Formula, Space group, Case, Method, Calculated smallest direct gap [eV], expt.
tetragonal scheelite bismuth orthovanadate, -, "(001) biaxial strain, ε = -1%", r²SCAN, 2.481, -
CsAcSeTe, R3m, -, HSE03, 2.843, -
Ba2LuVO6, Fm-3m, on the lattice of Ba2ScVO6, HSE06, 3.082, -
Ba2LaTaO6, R-3, -, TASK, 5.068, -
WMoS3Te, P3m1, -, HSE12s, 0.834, -
indium gallium zinc oxide (InGaZnO4), R3m, "uniaxially strained by -4.5% along [11-20], zero transverse strain", r²SCAN, 1.831, unstrained InGaZnO4 (R-3m): band gap = 3.5 eV (single crystal)
InAlS3, R32, -, HSE06, 2.700, -
lithium aluminum disulfide (LiAlS2), R-3m, -, r²SCAN, 3.668, -
Rb2SeCl4IBr, I4mm, "ε_biax = +2.4% in the (110) plane, all other strains zero", r2SCANh, 2.936, -
lutetium(III) phosphate (LuPO4), P4/nbm, -, ωB97X, 11.93, LuPO4 (I41/amd): optical gap = 8.6 eV (host exciton creation energy)
YLu3C2F4, Cm, -, LC-ωPBE, 6.606, -
MgCd3SSe3, R3m, -, DD-RSH-CAM, 2.342, -